At the GGA-PBEsol level, silica (C222₁, no. 20) (under 2 GPa pressure) (remark: without LO-TO splitting) shows a highest optical phonon frequency at Γ of 1247 cm-1. In experiments on SiO2 (rutile (stishovite), P42/mnm) at ambient pressure, the highest zone-centre phonon is 967 cm⁻¹ (Raman scattering).

At the LAK level, FeB-type hafnium monosilicide ((100)-plane biaxial strain: +1%) shows a density of states within about 0.2 eV of the Fermi energy of 0.198 states/eV per atom.

According to r²SCAN, Mg₃RuSc₂ (P4/mmm, no. 123) has a volume of 20.9 A^3/atom.

According to MS1, rhombohedral perovskite LAO has a volume of 11.0 A^3/atom. In the lab, it shows a volume of 11.05 Å³/atom (diffraction).

According to HSE03+SOC, BaGe₂Mg₂ (I4/mmm, no. 139) has a theoretical band gap of 0.00 eV.

According to DFT-LDA, YRhCoP2 (I-4m2) (on the lattice of CaRhCoP2) has a density of states within about 0.2 eV of the Fermi energy of 0.674 states/eV per atom and a largest local spin magnetic moment μ_spin of 0.000 μB.

At the LC-ωPBE level, ordered Sn₀.₂₅Ge₀.₇₅Se₀.₇₅Te₀.₂₅ (Pm, no. 6) ((001)-plane biaxial strain: -1.6%) shows a theoretical lowest direct band-gap energy E_dir of 4.426 eV.

According to PET-OMAD-S (machine-learned potential), ordered Ga₀.₅Al₀.₅N (R3m, no. 160) (under 2 GPa pressure) has a volume of 10.8 A^3/atom.

According to PET-OMAD-S (machine-learned potential), CaF₆NaRb₂ (Fm3̄m, no. 225) (under 3 GPa pressure) (remark: without LO-TO splitting) has a highest optical phonon frequency at Γ of 453 cm-1.

According to GGA-PBEsol, AgLu₂Sn (Fm3̄m, no. 225) (at the lattice parameters of Y₂AgSn) has a room-temperature resistivity of 72.7 μΩ·cm.

According to GGA-PBEsol, ordered MgSe₀.₄Te₀.₆ (I4̄m2, no. 119) (remark: without LO-TO splitting) has a highest optical phonon frequency at Γ of 296 cm-1.

At the GGA-PBEsol level, PtNi2Si3 (P4/mmm) shows a frequency of the lowest Γ-point optical mode (negative values denote imaginary frequencies) of 34.72 cm-1.

At the PET-OMat-S+D3(BJ) (machine-learned potential) level, bismuthinite (bismuth(III) sulfide) (Pnma, no. 62) shows a frequency of the lowest Γ-point optical mode (negative values denote imaginary frequencies) of 35.68 cm-1.

At the GGA-PBEsol level, YAgP (P-6m2) shows a volume of 19.4 A^3/atom.

At the r²SCAN level, GeNa₂PbSe₂Te₂ (Fmm2, no. 42) shows a mean shortest distance from Te to any other atom of 2.595 Å.

According to r²SCAN, Ti3VAl2N2 (P3m1) has a volume of 12.7 A^3/atom.